Simulation summary

Q: What does PBE0@PBE give for ordered Ge0.75Si0.25O2 (Immm) (-3.6% strain along [100], no Poisson relaxation)?
A: The calculated band gap is 5.2 eV.

Task: estimate the hybrid DFT (HSE06) result for ordered LuIn0.5Ga0.5O3 (P-3m1).
Answer: calculated band gap 2.9 eV

Q: What does DFT (LDA) give for PbSi2CGe2 (P3m1)?
A: The calculated band gap is 0.0 eV.

Q: What does DFT (PBE) give for Al3LuLa2S9 (Cmmm) (under 6 GPa pressure)?
A: The calculated band gap is 0.0 eV.

Q: What does DFT (LDA) give for cubic ZrBaO3 (Pm-3m) (+1.2% strain applied along the [001] axis)?
A: The calculated band gap is 3.0 eV.
Measurements on unstrained ZrBaO3 (perovskite, Pm-3m) find a band gap of 5.0 eV (powder, optical spectroscopy).

Q: What does mBJ give for ordered Sc0.8Al0.2N (Immm) (+4.5% (001) biaxial strain)?
A: The calculated band gap is 1.1 eV.

Q: What does DFT (r2SCAN) give for AlGaIn4N6 (Cm)?
A: The calculated band gap is 1.0 eV.

Q: What does DFT (PBEsol) give for Ni3Cs2P2I2 (Fmm2) (-0.5% (100) biaxial strain)?
A: The calculated band gap is 1.2 eV.

Q: What does DFT (r2SCAN) give for ordered Al0.125In0.125Ga0.75Sb (F-43m) (+1% (110) biaxial strain)?
A: The calculated band gap is 0.2 eV.

Q: What does r2SCAN+D3(BJ) give for Te (Pm-3m) (started as Pm-3m)?
A: The calculated band gap is 0.0 eV.
Experimentally, Te (P3121) has a band gap of 0.34 eV (300 K).

Task: estimate the HSE06@PBE result for GeO (Pbcm).
Answer: calculated band gap 3.2 eV

Task: estimate the hybrid DFT (HSE06) result for ordered ScIn0.5Ga0.5O3 (R3).
Answer: calculated band gap 5.0 eV

Task: estimate the PBE+D3(BJ) result for SbVAs2Cl2 (P3m1).
Answer: calculated band gap 0.0 eV

Task: estimate the PBE+rVV10L result for C15 YIr2 (Fd-3m) (-1% biaxial strain in the (001) plane).
Answer: calculated band gap 0.0 eV
Measurements on unstrained YIr2 (Fd-3m) find a band gap of 0 eV (a metal, no gap).

Q: What does HSE06@PBE give for ordered Mg0.625Cd0.375S (P222) (-0.5% strain applied along the [100] axis)?
A: The calculated band gap is 3.4 eV.

Q: What does DFT (r2SCAN) give for SiGe2N4 (P2_1/m) (+1% (001) biaxial strain)?
A: The calculated band gap is 3.3 eV.

Q: What does B3LYP give for ZrCuKS3 (Cmcm) (+2% (100) biaxial strain)?
A: The calculated band gap is 1.8 eV.
Experimentally, unstrained ZrCuKS3 (Cmcm) has a band gap of 1.4 eV (powder, diffuse reflectance).

Task: estimate the HSE06@PBE result for ordered Hf0.25Zr0.75O2 (P-4m2).
Answer: calculated band gap 6.2 eV

Task: estimate the HSE06@PBE result for ordered Mg0.375Zn0.625O (C2).
Answer: calculated band gap 3.4 eV

Task: estimate the DFT (PBEsol) result for PtSi (F-43m) (under 12 GPa pressure).
Answer: calculated band gap 0.0 eV
In experiments on PtSi (B31, Pnma) at ambient pressure, the band gap is 0 eV (a metal, no gap).

Q: What does r2SCAN+rVV10 give for cubic TiCaO3?
A: The calculated band gap is 2.3 eV.
In the lab, TiCaO3 (orthorhombic perovskite, Pnma) shows a band gap of 3.62 eV (powder, 300 K, UV-vis diffuse reflectance).

Task: estimate the revPBE result for Zn2SbAsO7 (C2/m).
Answer: calculated band gap 1.4 eV

Q: What does DFT (PBE) give for theta-TaN (P-6m2) (-1.5% (0001) biaxial strain)?
A: The calculated band gap is 0.0 eV.
In the lab, unstrained TaN (ε, hexagonal, P-62m) shows a band gap of 0 eV (a metal, no gap).

Q: What does DFT (LDA) give for WTaS2Se2 (P-6m2) (-0.8% strain applied along the [11-20] axis)?
A: The calculated band gap is 0.0 eV.

Task: estimate the DFT (LDA) result for Cd4NaAs3 (R-3m).
Answer: calculated band gap 0.0 eV

Task: estimate the DFT (PBE) result for ordered Mg0.5Zn0.5Te (P3m1) (+1.5% (11-20) biaxial strain).
Answer: calculated band gap 1.2 eV

Task: estimate the DFT (PBEsol) result for ordered Ti0.5Hf0.5C (P6_3mc).
Answer: calculated band gap 0.0 eV

Task: estimate the vdW-DF-C09 result for Pt3NiSi4 (Pm) (+2% (100) biaxial strain).
Answer: calculated band gap 0.0 eV

Q: What does DFT (PBE) give for TaTiC2 (R-3m) (-1% strain applied along the [0001] axis)?
A: The calculated band gap is 0.0 eV.

Task: estimate the rSCAN result for B1 AlN.
Answer: calculated band gap 5.4 eV
In experiments on AlN (phase not stated), the band gap is 6.2 eV (298 K, second group's measurement, ±0.1 eV, optical absorption).

Q: What does DFT (r2SCAN) give for Ta2ZrC3 (P-3m1) (+3.6% (0001) biaxial strain)?
A: The calculated band gap is 0.0 eV.

Q: What does TPSS give for Sb3Ga2PAs4 (R3m) (remark: doubtful: the cells may differ in a second way, such as a distortion that only some of them made, so their differences needn't come from the stated change)?
A: The calculated band gap is 0.0 eV.